Calculations on the hafnium zirconium titanium nitride HfZr$_{3}$Ti$_{2}$N$_{6}$ [Cm, No. 8] with PBEsol yield a bulk modulus of 270 GPa.
With PBE, we obtain for Y2GeSiO7 [Cm] (remark: doubtful) a hole mass (harmonic mean over directions) of 3.008 m_e.
Calculations on CsRbI2 [P4/mmm] with SevenNet-l3i5+D3(BJ) (machine-learned potential) yield a shear modulus (Hill average) of 6.94 GPa, a Young's modulus (Hill average) of 17.81 GPa, an elastic constant C11 of 22.65 GPa, an elastic constant C12 of 9.90 GPa, an elastic constant C13 of 8.43 GPa and an elastic constant C33 of 24.43 GPa.
With PBE, we obtain for Ta$_{2}$MoGeSi$_{5}$ [Cm, No. 8] a density of states within about 0.2 eV of the Fermi level of 0.239 states/eV per atom.
With PBE, we obtain for an ultrathin sheet of hafnium zirconium titanium selenide HfZrTiSe$_{6}$ an electron affinity of 5.28 eV.
Calculations on rhombohedral Sb with PBEsol+D3(BJ) yield a volume of 28.0 Å³/atom. Experimentally, it has a volume of 29.96 Å³/atom (4 K, diffraction).
With PBE, we obtain for Nb9Fe4Ge [I4/mcm] a lattice constant a of 13.29 Å and a lattice constant c of 5.073 Å.
With AM05, we obtain for CdMnSb2 [P4/nmm] a largest spin moment on one atom of 3.462 μB.
With LDA, we obtain for the lanthanum platinum silicide LaPt$_{2}$Si [R$\bar{3}$m, No. 166] a density of states within about 0.2 eV of the Fermi level of 0.458 states/eV per atom and a mean Fermi velocity of 6.134 10⁵ m/s.
With PBE, we obtain for iridarsenite (IrAs$_{2}$) a formation energy of -0.42 eV/atom.
Calculations on Li$_{2}$RhGa intermetallic [F$\bar{4}$3m, No. 216] with PW91 yield a formation energy of -0.49 eV/atom.
With rSCAN, we obtain for TiGeSi$_{2}$O$_{8}$ [P3m1, No. 156] (under 10 GPa pressure) a hole mass (harmonic mean over directions) of 1.790 m_e.
With PW91, we obtain for an ultrathin sheet of GeBiSbS$_{4}$ a calculated band gap of 1.01 eV.
With PBEsol, we obtain for CuInSnO4 [Pmc21] (at 5 GPa) a calculated band gap of 0.00 eV.
With PBE, we obtain for Rb2AgCrF6 [Fm-3m] (-3% uniaxial strain along [110]) a largest spin moment on one atom of 2.817 μB, an energy relative to the unstrained cell of 2.173 meV/atom and a uniaxial stress, positive in tension of -1.237 GPa.
Calculations on MgLaLuO4 [I4mm] with SCAN (remark: doubtful) yield a hole mass (harmonic mean over directions) of 2.333 m_e.
Calculations on the potassium barium nickel oxide KBaNiO$_{3}$ [Cmce, No. 64] with PBE+U yield a largest spin moment on one atom of 1.970 μB.
Calculations on Co$_{2}$Ni$_{3}$Cu$_{3}$ intermetallic [P4mm, No. 99] (+1% (110) biaxial strain) with PBEsol yield a lattice constant a of 2.467 Å, a lattice constant c of 14.18 Å, a density of 9.324 g/cm³, a mean distance to the nearest neighbour of 2.437 Å, a shortest distance from Ni to its first shell of neighbours of 2.426 Å and a longest distance from Ni to its first shell of neighbours of 2.519 Å.
With PET-OMat-S (machine-learned potential), we obtain for ordered ZrSi$_{0.25}$Ge$_{0.75}$ [Pmm2, No. 25] a volume of 21.4 Å³/atom.
Calculations on an ultrathin sheet of W$_{2}$MoS$_{5}$Se with r2SCAN+rVV10 (remark: doubtful) yield an ionization energy of 5.76 eV.
Calculations on Fe$_{2}$NiCu intermetallic [Cm, No. 8] with LDA yield a mean distance from the Fe site to its 12 nearest neighbours of 2.461 Å.
Calculations on KLaTe2 [R-3m] with HSE06@PBE yield a calculated smallest direct gap of 2.820 eV.
Calculations on the barium zirconium tin oxide Ba$_{2}$ZrSnO$_{6}$ [Fm$\bar{3}$m, No. 225] with mBJ yield a mean electron effective mass of 0.44 m_e.
With SevenNet-0 (machine-learned potential), we obtain for the rhenium molybdenum oxide ReMoO$_{5}$ [Cc, No. 9] (under 4 GPa pressure) a volume of 11.6 Å³/atom.
Calculations on LiBrF$_{6}$ [R$\bar{3}$, No. 148] with PBEsol yield an elastic constant C33 of 60.41 GPa, an elastic constant C44 of 3.60 GPa and a Poisson's ratio (Hill average) of 0.270.
Calculations on VTa intermetallic [P$\bar{3}$m1, No. 164] with r2SCAN yield a density of states within about 0.2 eV of the Fermi level of 1.460 states/eV per atom and a mean Fermi velocity of 2.499 10⁵ m/s.
Calculations on spinel LiTi$_{2}$O$_{4}$ [Fd$\bar{3}$m, No. 227] with PBEsol yield a density of 3.792 g/cm³, a mean distance to the nearest neighbour of 1.988 Å, a lattice constant a of 8.358 Å and a mean distance from the O site to its 4 nearest neighbours of 1.991 Å. Experiment gives it a = 8.405 Å (spinel, 300 K).
With LAK, we obtain for the titanium niobium carbide TiNbC$_{2}$ [R$\bar{3}$m, No. 166] ([1$\bar{1}$00]–[11$\bar{2}$0] shear strain: +1.8%) a density of states within about 0.2 eV of the Fermi level of 0.294 states/eV per atom and a mean Fermi velocity of 6.663 10⁵ m/s.
With PBEsol, we obtain for Co$_{2}$AgAu intermetallic [P$\bar{6}$m2, No. 187] (uniaxially strained by +0.75% along [1$\bar{1}$00]) a density of states within about 0.2 eV of the Fermi level of 1.223 states/eV per atom, a spin polarisation near the Fermi level of -74.85 %, a largest spin moment on one atom of 1.862 μB, an energy relative to the unstrained cell of 0.367 meV/atom and a uniaxial stress, positive in tension of 1.124 GPa.
With PBE, we obtain for ordered Ge$_{0.5}$Si$_{0.5}$O$_{2}$ [C222$_{1}$, No. 20] a calculated band gap of 4.07 eV.
With PBE, we obtain for the palladium indium antimonide Pd$_{2}$InSb [P4/mmm, No. 123] a volume of 19.0 Å³/atom.
With PET-OMat-S (machine-learned potential), we obtain for WMn intermetallic [R$\bar{3}$m, No. 166] (remark: not the ground state) a volume of 14.0 Å³/atom.